Calculated properties

Ag<sub>6</sub>TaMg (#123) | SevenNet-0 (machine-learned potential) | volume: 18.0 Å³/atom
L12 Pd<sub>3</sub>Ti, -3.6% uniaxial strain along [111] | HSE | volume: 14.4 Å³/atom; vs measured: unstrained Pd3Ti (Pm-3m): volume 13.94 Å³/atom (diffraction)
PtFeCaSi<sub>2</sub> (#119) | r²SCAN | volume: 16.1 Å³/atom
GeGa2S4 (C2/m) | GGA-PBEsol | volume: 19.2 Å³/atom
Ti<sub>7</sub>Ge<sub>4</sub> (#166) | MACE-MPA-0 (machine-learned potential) | volume: 16.1 Å³/atom
Al<sub>5</sub>In<sub>2</sub>Sb<sub>6</sub>As (#160) | r²SCAN-L | volume: 30.0 Å³/atom
CrCu<sub>2</sub>Cs<sub>2</sub>Te<sub>4</sub> (#12) | GGA-PBEsol | volume: 28.8 Å³/atom
Pd<sub>4</sub>PtFeMn<sub>4</sub> (#99) | GGA-PBEsol (remark: not the ground state) | volume: 14.1 Å³/atom
Sr4PBiS (I4mm), at 1 GPa | PET-OMAD-S+D3(BJ) (machine-learned potential) | volume: 31.8 Å³/atom
InHf<sub>4</sub>C<sub>2</sub>Sb (#187) | GGA-PBEsol | volume: 17.1 Å³/atom
Cd2HgZnS4 (Pm), +1.5% biaxial strain in the (001) plane | SevenNet-l3i5+D3(BJ) (machine-learned potential) | volume: 24.2 Å³/atom
CdBaAsF (#129), +1.5% uniaxial strain along [001] | GGA-PBEsol | volume: 22.9 Å³/atom
Mg<sub>2</sub>Ca<sub>6</sub>CN (#123), at 1 GPa | BLYP | volume: 26.2 Å³/atom
Ru<sub>3</sub>NbTa<sub>2</sub> (#123) | r²SCAN | volume: 15.9 Å³/atom
shandite Sn<sub>2</sub>Co<sub>3</sub>S<sub>2</sub> | BLYP | volume: 17.1 Å³/atom; vs measured: volume 15.54 Å³/atom (diffraction)
Hg<sub>4</sub>PbSe<sub>2</sub>Te<sub>3</sub> (#119) | GGA-PBEsol | volume: 34.3 Å³/atom